Al8C3N4 (R3m): calculated and measured properties

Volume
- calculated, r²SCAN: 10.95 Å³/atom
- measured: 10.93 Å³/atom (diffraction)